Computed values

Hf2VS6 (R-3) (-3% biaxial strain in the (0001) plane) was studied in rev-vdW-DF2, where its lattice constant a equals 5.881 Å, its lattice constant c equals 17.44 Å, its density equals 5.723 g/cm³, its mean distance to the nearest neighbour equals 2.417 Å, its shortest distance from V to its first shell of neighbours equals 2.393 Å and its longest distance from V to its first shell of neighbours equals 2.393 Å.
As measured, unstrained WC (hexagonal WC, P-6m2) has a = 2.906, c = 2.837 Å (ceramic, X-ray diffraction). As measured, unstrained WC (hexagonal, P-6m2) has a density of 15.8 g/cm³ (X-ray density). Within r²SCAN, hexagonal WC (ε_[1-100] = -1.2%, uniaxial) is found to have a lattice constant a of 2.889 Å, a lattice constant c of 2.840 Å, a density of 15.72 g/cm³, a mean distance to the nearest neighbour of 2.189 Å, a shortest distance from W to its first shell of neighbours of 2.189 Å and a longest distance from W to its first shell of neighbours of 2.199 Å.
Hf6NO (P-3, No. 147) was studied in r²SCAN, where its lattice constant a equals 5.564 Å, its lattice constant c equals 15.43 Å, its density equals 13.26 g/cm³, its mean distance to the nearest neighbour equals 2.231 Å, its shortest distance from N to its first shell of neighbours equals 2.218 Å and its longest distance from N to its first shell of neighbours equals 2.237 Å.
Within r²SCAN, Cr2MoVN4 (P-6m2) (-2.25% biaxial strain in the (0001) plane) is found to have a lattice constant a of 2.701 Å, a lattice constant c of 10.62 Å, a density of 7.594 g/cm³, a mean distance to the nearest neighbour of 2.036 Å, a shortest distance from Mo to its first shell of neighbours of 2.110 Å and a longest distance from Mo to its first shell of neighbours of 2.110 Å.
Within r²SCAN, Cu4PtCo2 (P1, No. 1) is found to have a lattice constant a of 4.400 Å, a lattice constant b of 4.485 Å, a lattice constant c of 4.498 Å, a density of 11.14 g/cm³ and a mean distance to the nearest neighbour of 2.507 Å.
CaSrRb2AsP (Pm, No. 6) (ε_[100] = +1.5%, uniaxial) was studied in HSE06, where its lattice constant a equals 8.008 Å, its lattice constant b equals 5.238 Å, its lattice constant c equals 10.47 Å, its density equals 3.058 g/cm³, its mean distance to the nearest neighbour equals 3.147 Å and its shortest distance from As to its first shell of neighbours equals 3.048 Å.
Within r²SCAN, In3Ag4 (I4/mmm, No. 139) is found to have a lattice constant a of 3.685 Å, a lattice constant c of 20.73 Å, a density of 9.152 g/cm³, a mean distance to the nearest neighbour of 2.869 Å, a shortest distance from In to its first shell of neighbours of 2.844 Å and a longest distance from In to its first shell of neighbours of 3.148 Å.
PtNi3Rh4Ge4 (P-43m, No. 215) (at p = 3 GPa) was studied in r²SCAN, where its lattice constant a equals 5.587 Å, its density equals 10.22 g/cm³, its mean distance to the nearest neighbour equals 2.405 Å, its shortest distance from Pt to its first shell of neighbours equals 2.463 Å, its longest distance from Pt to its first shell of neighbours equals 2.463 Å and its change in volume equals -1.522 %.
Within r²SCAN+rVV10, Ge3Bi2Se6 (R3m, No. 160) is found to have a lattice constant a of 3.971 Å, a lattice constant c of 62.00 Å, a density of 6.527 g/cm³, a mean distance to the nearest neighbour of 2.741 Å, a shortest distance from Se to its first shell of neighbours of 2.616 Å and a longest distance from Se to its first shell of neighbours of 3.199 Å.
Within r²SCAN, Mo3HfN4 (C2/m, No. 12) (ε_[001] = -3%, uniaxial) is found to have a lattice constant a of 12.41 Å, a lattice constant b of 2.960 Å, a lattice constant c of 4.856 Å, a density of 10.53 g/cm³, a mean distance to the nearest neighbour of 2.166 Å and a shortest distance from Hf to its first shell of neighbours of 2.210 Å.
Mg2NiGaO6 (R3) (+0.5% biaxial strain in the (0001) plane) was studied in r²SCAN, where its lattice constant a equals 5.044 Å, its lattice constant c equals 13.06 Å, its density equals 4.727 g/cm³, its mean distance to the nearest neighbour equals 1.910 Å, its shortest distance from O to its first shell of neighbours equals 1.863 Å and its longest distance from O to its first shell of neighbours equals 2.116 Å.
Within r²SCAN, GaAu6Pd (I4/mmm, No. 139) is found to have a lattice constant a of 3.996 Å, a lattice constant c of 16.95 Å, a density of 16.66 g/cm³ and a mean distance to the nearest neighbour of 2.827 Å.